Calculated properties

## ScHfAu4(1 1 0) [P4/mmm], 7.5 Å film
DFT-PBEsol results
density of electronic states g(E) within roughly 0.2 eV on either side of the Fermi level: 0.586 states/eV per atom

## ZrSeS [Imma]
PET-OMAD-S (machine-learned potential) results
Hill shear modulus: 24.56 GPa
polycrystalline Young's modulus (Hill): 60.69 GPa
ΔE_mix vs. Fd-3m ZrS2 and Fd-3m ZrSe2: -1.145 meV atom⁻¹
Hill-averaged Poisson ratio: 0.236
speed of sound (longitudinal, polycrystalline): 3.873 km s⁻¹
transverse acoustic velocity v_T in polycrystalline form: 2.278 km s⁻¹

## ordered Sn0.6Ge0.4 [Cm]
WC results
density of electronic states g(E) within roughly 0.4 eV on either side of the Fermi level: 0.446 states/eV per atom

## MnAl12 [Im-3], Pb substituting for Al, 1 in 24
r2SCAN+rVV10 results
substitution energy: 1.59 eV

## Pt4Pd3Al [C2/m], Zn substituting for Al, 1 in 4
r2SCAN+SOC results
density of electronic states g(E) within roughly 0.4 eV on either side of the Fermi level: 0.933 states/eV per atom

## Zr5AgIn3 [P6_3/mcm]
hybrid DFT (HSE06) results
density of electronic states g(E) within roughly 0.4 eV on either side of the Fermi level: 0.681 states/eV per atom

## two-layer pseudowollastonite (CaSiO3) [C2/c], Mg substituting for Ca (site 2 of 2), 1 in 6
DFT (r2SCAN) results
remark: doubtful: the result may have an error that comes from the set-up or the analysis
avg. dopant–NN distance (8 neighbors): 2.472 Å

## Ca3Ag2Zn [Cmmm], (100) surface, 5.1 Å film
hybrid DFT (HSE06) results
computed E_g: 0.00 eV

## Ta2MoN3(10-10) [P-62m], 13.4 Å film
DFT (r2SCAN) results
E_vac − E_F: 4.69 eV

## PdAu2In(1 0 0) [I-4m2], 10.3 Å film
hybrid DFT (HSE06) results
remark: doubtful: it includes the strain energy of another functional's geometry
surface formation energy: 1.05 J m-2

## NiB4 [R-3m], N substituting for B (7-fold site), 1 in 52
hybrid DFT (HSE06) results
substitution energy: 1.64 eV

## MgZr3Pt2PdAl2(1 1 0) [Amm2], 6.9 Å film
DFT-PBEsol results
surface formation energy: 1.93 J m-2

## TaVMo8Si6 [C2]
HISS results
density of electronic states g(E) within roughly 0.4 eV on either side of the Fermi level: 0.448 states/eV per atom

## Ti3Pd4 [I4/mmm], (001) surface, 10.2 Å film
MS-PBEl results
density of electronic states g(E) within roughly 0.2 eV on either side of the Fermi level: 1.042 states/eV per atom

## Y2Ir3Rh [R-3m], neutral Y on the Rh site, 24-atom cell, from the pure elements
DFT (r2SCAN) results
formation energy E_f: 2.15 eV

## NbW2SnS8 [P3m1], In substituting for W (site 2 of 2), 1 in 6
r2SCAN+rVV10 results
a: 3.358 Å
lattice parameter c: 24.61 Å
avg. dopant–NN distance (6 neighbors): 2.648 Å
volume change per atom: 2.783 %

## InGa3N2As2(11-20) [P3m1], 7.2 Å film
DFT (r2SCAN) results
computed E_g: 0.82 eV

## YSc4In3N8 [P2/m], O substituting for N (next to 4 In and 2 Sc), 1 in 16
hybrid DFT (HSE06) results
remark: doubtful: the run may have ended in a false, metastable or unconverged electronic or spin state
computed largest spacing between adjacent energy levels near the Fermi level: 2.007 eV
computed E_gap (HOMO-LUMO): 0.000 eV

## PdNi2S4 [I4_1/amd], Zn substituting for Ni, 1 in 8
DFT-PBEsol results
substitution energy: 0.69 eV

## α-cristobalite germanium oxide(1 0 0) [P4_12_12], 10.0 Å film
TM results
remark: doubtful: it includes the strain energy of another functional's geometry
surface formation energy: 0.45 J m-2

## HfS2 [R-3m], sheet, 1 layer
mTASK results
electron effective mass: 0.45 m_e

## In2Ga2Se3Te, neutral Ga-site vacancy (next to 1 In, 1 Se and 2 Te) in a sheet, 32-atom cell, from the pure elements
hybrid DFT (HSE06) results
remark: doubtful: it includes the strain energy of another functional's geometry
formation energy E_f: 2.69 eV

## CaPd2GeSi [I4mm]
hybrid DFT (HSE06) results
density of electronic states g(E) within roughly 0.2 eV on either side of the Fermi level: 0.418 states/eV per atom

## PdHgRh2O6 [Cmmm], S substituting for O (2-fold site), 1 in 18
hybrid DFT (HSE06) results
density of electronic states g(E) within roughly 0.4 eV on either side of the Fermi level: 0.347 states/eV per atom

## tantalum phosphide (TaP) [I4_1md], (1 0 0) face, 6.6 Å film
hybrid DFT (HSE06) results
computed E_g: 0.00 eV
measured: bulk TaP (I41md): band gap = 0 eV (metallic, no gap)

## MgMnF4(0 0 1) [C2/c], 3.6 Å film
HISS results
net magnetic moment μ: 0.83 μB per atom

## MgRh2, (10-10)-oriented slab, about 13 Å thick
DFT-PBEsol results
a: 5.086 Å
b lattice parameter: 8.315 Å
mean nearest-neighbour distance: 2.626 Å
out-of-plane distance between the outermost atoms: 11.84 Å

## BaSiSe3 [C2/m], Ga substituting for Si, 1 in 8
DFT (r2SCAN) results
substitution energy: 0.88 eV

## AuAlS2 [Ibam]
PET-OMat-S+D3(BJ) (machine-learned potential) results
bulk modulus K: 32 GPa

## NiZrP2(1 0 0) [P4/nmm], 5.4 Å film
DFT-PBEsol results
E_vac − E_F: 4.40 eV

## PdSe6I2 [P-1], two-dimensional structure, 4 layers
DFT (LDA) results
CBM depth below vacuum: 4.90 eV

## HfNb3CN2(0 1 0) [Imm2], 11.1 Å film
DFT (LDA) results
density of electronic states g(E) within roughly 0.2 eV on either side of the Fermi level: 0.482 states/eV per atom